How well do first-principles methods describe BaFe2(SeO3)4 (P2/c)?

Volume: calculated: DFT-HSE06 15 Å³/atom; r²SCAN+U 14.87 Å³/atom | experiment: 14.66 Å³/atom (diffraction)